Calculated properties

Q: What does r2SCAN+D3(BJ) give for LaHAt2 (R3m) (in the LaFAt2 lattice)?
A: The K<sub>0</sub> is 16 GPa.

Experiment gives unstrained URhAl (P-62m) a band gap of 0 eV (a metal, no gap).
Task: estimate the HISS result for intermetallic URhAl (P-62m) (+1.5% [0001] uniaxial strain).
Answer: calculated band gap E<sub>g</sub> 0.0 eV

Task: estimate the HSE06+D3(BJ) result for C<sub>8</sub>H<sub>6</sub>Se<sub>2</sub> (P2<sub>1</sub>/c) (cell parameters taken from C<sub>8</sub>H<sub>6</sub>S<sub>2</sub>).
Answer: calculated minimum vertical band gap 3.204 eV

Q: What does WC give for InAl2 (P-3m1) (-1% biaxial strain in the (0001) plane)?
A: The electronic DOS in a window of about ±0.2 eV centered on the Fermi energy is 0.418 states/eV per atom, the mean magnitude of the group velocity on the Fermi surface is 12.90 10⁵ m/s, the strain energy is 1.092 meV atom⁻¹ and the average in-plane normal stress (+ tensile, − compressive) is -1.358 GPa.

Q: What does SevenNet-0+D3(BJ) (machine-learned potential) give for Cs2LaYO4 (P2/m) (remark: without LO-TO splitting)?
A: The maximum zone-center phonon frequency (no LO-TO splitting) is 449 cm⁻¹.

Q: What does WC give for the cesium cadmium thallium phosphide CsCdTlP<sub>2</sub> (C2/m) (remark: doubtful: it includes the strain energy of another functional's geometry)?
A: The formation energy from the elements is -0.2 eV atom⁻¹.

Q: What does HSE06 give for the calcium ruthenium zinc oxide Ca<sub>2</sub>RuZnO<sub>6</sub> (I4/m)?
A: The formation energy from the elements is -1.8 eV atom⁻¹.

Q: What does EAM (force field) give for intermetallic MgAu<sub>8</sub> (I4/mmm)?
A: The lowest zone-center optical phonon frequency (negative if imaginary) is 54.55 cm⁻¹.

Q: What does r2SCAN give for the palladium silicide Pd<sub>5</sub>Si<sub>2</sub> (C2/c) (at 2 gigapascals)?
A: The lattice parameter along the a axis is 12.85 Å, the lattice constant b is 5.848 Å, the c-axis lattice parameter is 5.479 Å, the crystallographic density D<sub>x</sub> is 9.574 g/cm3, the average distance from each atom to its closest neighbor is 2.363 Å and the smallest first-neighbour distance of silicon is 2.355 Å.

Task: estimate the HSE06 result for SrNiSO<sub>6</sub> (P312) (+0.5% biaxial strain parallel to (0001)).
Answer: calculated minimum vertical band gap 3.058 eV, strain energy 0.512 meV atom⁻¹ and average in-plane normal stress (+ tensile, − compressive) 1.766 GPa

Q: What does r2SCAN-L give for the potassium aluminum gallium selenide K<sub>2</sub>AlGaSe<sub>4</sub> (P1) (remark: doubtful: it includes the strain energy of another functional's geometry)?
A: The formation energy from the elements is -1.1 eV atom⁻¹.

Q: What does TPSS give for RuNiCu (Imm2)?
A: The electronic DOS in a window of about ±0.2 eV centered on the Fermi energy is 1.470 states/eV per atom and the mean magnitude of the group velocity on the Fermi surface is 2.058 10⁵ m/s.